Calculated properties

compound & space group & experiment & functional & volume [A^3/atom] \\
\hline
rhombohedral perovskite CsGeI$_{3}$ & - & volume = 42.79 Å³/atom (293 K, diffraction) & GGA-PBEsol & 40.6 \\
BiSbS3 & C2/m & - & PET-OMat-S+D3(BJ) (machine-learned potential) & 24.0 \\
CoCu3 & R-3m & - & GGA-PBEsol & 11.1 \\
SnGeS$_{2}$Se$_{2}$ & #6 & - & rev-vdW-DF2 & 23.0 \\